DFT results

cubic Ca2OsH6 (Fm-3m) by DFT (PBEsol) -> calculated band gap 2.7 eV
tetragonal CuPtAl6 (P4/mmm) by DFT-LDA -> calculated band gap 0.0 eV
rhombohedral NaInO2 (R-3m) by HSE06@PBE -> calculated band gap 3.3 eV; vs experiment: band gap = 3.9 eV (rhombohedral delafossite, powder, diffuse reflectance spectroscopy)
hexagonal La2O2S by DFT (PBEsol) -> calculated band gap 2.9 eV
trigonal Li2SnN2 (P-3m1) by PW91 -> calculated band gap 1.6 eV
alpha-PbO2-type SiO2 by rSCAN -> calculated band gap 6.7 eV; vs experiment: SiO2 (amorphous, fused silica): band gap = 8.9 eV
β-Sn3N4 (P63/m), (0001) surface, 6.9 Å film by PBE+D3 -> calculated band gap 0.2 eV; vs experiment: bulk Sn3N4 (γ, spinel, Fd-3m): band gap = 1.6 eV (direct, approximate)
chalcopyrite MgSiAs2(110) surface (I-42d), 8.4 Å film by HSEsol -> calculated band gap 1.5 eV; vs experiment: bulk MgSiAs2 (I-42d): optical gap = 1.83 eV (at an unstated temperature)
WMoSe4 (Pmma), sheet, 3 layers by optB86b-vdW -> calculated band gap 0.9 eV; vs experiment: Mo0.5W0.5Se2 (monolayer, P63/mmc): optical gap = 1.65 eV (monolayer, 12 K, photoluminescence)
monoclinic AgAlSSe (Cc) by DFT (PBE) -> calculated band gap 1.4 eV
orthorhombic PtNiGe2(100) surface (Pmn21), 7.2 Å film by vdW-DF-cx -> calculated band gap 0.0 eV
rhombohedral BeSnAs2(11-20) surface (R3m), 4.0 Å film by HSE06 hybrid DFT -> calculated band gap 1.4 eV